DFT results

Task: estimate the r²SCAN result for MgGeO3 (P2_1/m) (pressure: 1 GPa).
Answer: theoretical electronic band gap 4.04 eV
When MgGeO3 (Pbca) at ambient pressure is measured, the optical gap is 5.68 eV (polycrystal, 295 K, diffuse reflectance).